DFT results

Ba2SnGe (space group Amm2) (+0.75% biaxial strain in the (001) plane) was studied in r²SCAN, where its mean atomic volume equals 37.0 Å^3/atom.
Within PET-MAD-S 1.6+D3(BJ) (machine-learned potential), In4TeSeS2 (space group R3m) is found to have a shear modulus (VRH average) of 15.77 GPa, a modulus of elasticity (Hill average) of 40.25 GPa, an elastic stiffness constant C11 of 68.15 GPa, an elastic stiffness constant C12 of 23.25 GPa, an elastic stiffness constant C13 of 14.25 GPa and an elastic stiffness constant C33 of 41.29 GPa.
HfTiWPd (space group P4mm) was studied in r²SCAN, where its mean atomic volume equals 16.9 Å^3/atom.
Within MACE-MPA-0 (machine-learned potential), Ti3V3C2N4 (space group P3m1) is found to have a mean atomic volume of 9.2 Å^3/atom.
HfAu2In (space group P4/mmm) was studied in PBEsol, where its ab-plane ρ × λ equals 8.397 10⁻¹⁶ Ω m² and its ρλ product along [001] equals 14.14 10⁻¹⁶ Ω m².
Within N12, CrMoRu (space group Imma) is found to have a calculated energy band gap of 0.00 eV.
Within HSE06, TaRu5 (space group P4/mmm) is found to have an electronic density of states near the Fermi level (within about 0.2 eV) of 0.770 states/eV per atom.
ordered In2.5Ga0.5S4 (space group I-4) (pressurized to 4 GPa) was studied in r²SCAN, where its volume strain εV equals -8.705 %.
MgGeTeO6 (space group P312) was studied in r²SCAN, where its mean atomic volume equals 10.8 Å^3/atom.
Within r²SCAN, SrY2F8 (space group C2/m) (-1% [001] uniaxial strain) is found to have an energy relative to the unstrained structure of 0.587 meV/atom and a uniaxial normal stress (compression negative) of -1.438 GPa.
Within PBEsol, In2Ga3As2Sb3 (space group R3m) ((10-10) in-plane biaxial strain of +0.5%) is found to have an energy relative to the unstrained structure of 0.366 meV/atom and a half-trace of the in-plane stress tensor (compression negative) of 0.457 GPa.
SrMgSF2 (space group P4mm) was studied in AM05, where its formation energy equals -2.84 eV per atom.
MnPd2Sn (space group Fm-3m) was studied in HSE06, where its total magnetic moment per atom equals 1.13 Bohr magnetons per atom. In experiments on MnPd2Sn (Fm-3m), the saturation moment per atom is 1.058 μB (saturation magnetisation).
Within HSE06, SrZnCuGe2 (space group I-4m2) is found to have a formation energy of -0.41 eV per atom.
Within HSEsol, Pd3In (space group Pm-3m) (+0.8% [110] uniaxial strain) is found to have a mean atomic volume of 15.5 Å^3/atom.
BaSrCdF6 (space group Imm2) was studied in RS-DDH+SOC, where its calculated minimum vertical band gap equals 9.382 eV.